crystal, space group, system, theory, remark, result, observed
ZrHfS4, No. 164, "biaxial ε_∥ = +3%, (0001) plane", GW (G₀W₀@PBE), -, calculated smallest direct gap 2.243 eV, -
NiPtCoFe, No. 47, uniaxial strain ε = -1.5% along [010], DFT (PBEsol), -, volume 11.9 Å³ per atom, -
HfSnO4, P-4m2, -, DFT (PBE), -, lattice constant a 3.596 Å; lattice constant c 5.416 Å; density 8.565 g/cm³; mean distance to the nearest neighbour 2.050 Å; shortest distance from Sn to another atom 2.060 Å, -
B2 NiSi, -, -, MACE-MPA-0 (machine-learned potential), -, bulk modulus 168 GPa, "NiSi (Pnma): bulk modulus = 165 GPa (powder, 300 K, synchrotron X-ray diffraction in a diamond anvil cell)"
BiSb, No. 160, -, HSE03, doubtful: the gap is so narrow that the bands may be crossed or inverted, calculated smallest direct gap 0.512 eV, -
In2Zn3Si3N8, No. 6, uniaxial strain ε = -0.5% along [100], DFT (PBEsol), -, longest distance from N to its first shell of neighbours 2.079 Å; mean transverse strain 0.127 %, -
Al3GaN4, No. 215, at 12 GPa, MS2, -, volume 10.1 Å³ per atom, -
Ga4TeSe3, No. 164, +6.75% shear deformation between [11-20] and [0001], r2SCAN+D3(BJ), -, mean distance to the nearest neighbour 2.466 Å; shortest distance from Ga to its first shell of neighbours 2.417 Å; longest distance from Ga to its first shell of neighbours 2.603 Å, -
PbCs2ClF6, No. 225, -, PET-MAD-S 1.6 (machine-learned potential), -, volume 22.6 Å³ per atom, -
gamma′-Co3Ta, -, "biaxial ε_∥ = -1.5%, (111) plane", CHGNet 0.3.0 (machine-learned potential), -, volume 11.9 Å³ per atom, unstrained Co3Ta (Pm-3m): volume = 12.36 Å³/atom (diffraction)
Al3NAs2, I-4m2, -, DFT (PBE), -, formation energy -0.49 eV per atom, -
AlSc2GaB2N6, No. 8, "uniaxial [100] strain of +2%, laterally clamped", DFT (PBE), -, "energy relative to the unstrained cell 2.926 meV/atom; uniaxial stress, positive in tension 4.671 GPa", -
MoW6Ta, No. 166, +4.5% shear deformation between [0001] and [1-100], DFT (r2SCAN), -, density of states within about 0.2 eV of the Fermi level 0.362 states/eV per atom; energy relative to the unstrained cell 16.27 meV/atom; shear stress 7.027 GPa, -
VNb2TaO10, No. 6, at 6 GPa, DFT (r2SCAN), -, lattice constant a 3.730 Å; lattice constant b 3.635 Å; lattice constant c 12.56 Å; density 5.680 g/cm³; mean distance to the nearest neighbour 1.859 Å; shortest distance from Ta to its first shell of neighbours 1.885 Å, -
TeSe3, No. 123, "uniaxial [001] strain of +1.6%, laterally clamped", DFT (PBEsol), -, "density of states within about 0.2 eV of the Fermi level 0.517 states/eV per atom; uniaxial stress, positive in tension 1.917 GPa", -
PbCa2Cl6, No. 164, -, DFT (PBEsol), -, hole mass (harmonic mean over directions) 1.288 m_e, -
Sn2S3Se, No. 156, "biaxial ε_∥ = -3.6%, (0001) plane", r2SCAN+D3(BJ), -, mean electron effective mass 0.36 electron masses, -
SmHfSi, I4/mmm, at 2 GPa, DFT (PBE), -, change in volume -2.881 %, -
Ni2LaP2, No. 139, -, DFT (r2SCAN), doubtful: it includes the strain energy of another functional's geometry, formation energy -1.04 eV per atom, -
InTe, No. 225, "biaxial ε_∥ = +1%, (001) plane", DFT (PBE), -, calculated band gap 0.00 eV, "unstrained InTe (I4/mcm): band gap = 0.22 eV (polycrystal, optical absorption)"
MoHfP2, No. 44, uniaxial strain ε = -0.8% along [001], DFT (PBE), -, longest distance from Hf to its first shell of neighbours 2.608 Å; mean transverse strain 0.224 %, -
Sb2Se3, -, 2D sheet, DFT (LDA), -, electron affinity 4.58 eV, -
GeSnO4, Cmmm, -, DFT (LDA), -, volume 10.5 Å³ per atom, -
alpha-Li2O, -, -, PET-OMAD-S+D3(BJ) (machine-learned potential), -, shear modulus (Hill average) 79.24 GPa; Young's modulus (Hill average) 185.3 GPa; elastic constant C11 227.1 GPa; elastic constant C12 26.45 GPa; elastic constant C44 67.64 GPa; Poisson's ratio (Hill average) 0.169, "Young's modulus = 140 GPa (ceramic), C11 = 202 GPa (300 K, inelastic neutron scattering), C12 = 21.5 GPa (300 K, inelastic neutron scattering), C44 = 67 GPa"